Calculated properties

Formula  Space group  System  Functional  Remark  ω_max(Γ) [1/cm]  measured
LiSnBi  F-43m  -  PBEsol  without LO-TO splitting  179  -
Y2Sc3InAs6  Cm  -  PET-OMat-S (machine-learned potential)  without LO-TO splitting  240  -
Cd5HgTe6  P3m1  -  PBEsol  without LO-TO splitting  159  -
ordered WSe0.25Te1.75  P3m1  -  rVV10  without LO-TO splitting  255  -
C  -  sheet  rSCAN  without LO-TO splitting  1608  -
zinc blende AlP  F-43m  ε = -4.5% along [110], all other strain components zero  PBEsol  without LO-TO splitting  464  unstrained AlP (zincblende, F-43m): zone-centre TO phonon 54.5 meV
LiLu4AlSe8  F-43m  -  PET-MAD-S 1.6 (machine-learned potential)  without LO-TO splitting  328  -
InS  Pnnm  +1.2% (100) biaxial strain  MACE-MPA-0 (machine-learned potential)  doubtful: it relaxed to a cell whose proportions differ from the given one's by over 8%; without LO-TO splitting  299  unstrained InS (Pnnm): highest zone-centre phonon 317.6 cm⁻¹ (single crystal, 300 K, Raman scattering)
ordered InP0.5As0.5  P-4m2  -  PBE  without LO-TO splitting  281  -
ordered Hf0.5Zr0.5O2  P-4m2  -1.5% (001) biaxial strain, out-of-plane dimension fixed  MACE-MPA-0 (machine-learned potential)  without LO-TO splitting  663  -
ordered RbCaAs0.5Sb0.5  P4mm  +0.5% (001) biaxial strain  MACE-MPA-0 (machine-learned potential)  without LO-TO splitting  187  -
C15 LaAl2  -  -  r²SCAN  without LO-TO splitting  314  -
ordered Ga0.5Al0.5Sb  R3m  +1.2% (0001) biaxial strain  PBEsol  without LO-TO splitting  313  -
CdSe  -  sheet  rSCAN  without LO-TO splitting  213  -
Al5PSb4  R3m  -  PET-OMAD-S (machine-learned potential)  without LO-TO splitting  412  -
ZrFe2C  Fm-3m  -  MACE-MPA-0 (machine-learned potential)  without LO-TO splitting  239  -
rock salt HfN  Fm-3m  -  r²SCAN  without LO-TO splitting  493  -
Ba2S3  I41md  +4.5% [001] uniaxial strain  PBEsol  without LO-TO splitting  467  -
rock salt TiC  -  -  PBE  without LO-TO splitting  515  -
CdHgSSe  P3m1  -0.75% uniaxial strain along [11-20]  PBE  without LO-TO splitting  233  -
ordered In0.5Ga0.5Sb0.25As0.75  R3m  -  PET-OMat-S (machine-learned potential)  without LO-TO splitting  236  -
GeSi5  P3m1  +2.25% biaxial strain in the (0001) plane, other dimensions held  Tersoff (force field)  without LO-TO splitting  501  -
CuInSe2  C2/m  -  PET-MAD-S 1.6 (machine-learned potential)  doubtful; without LO-TO splitting  173  CuInSe2 (I-42d): highest zone-centre phonon 212 cm⁻¹ (unpolarised far-infrared reflectivity)
YInGa2O6  R32  -  SevenNet-0 (machine-learned potential)  without LO-TO splitting  634  -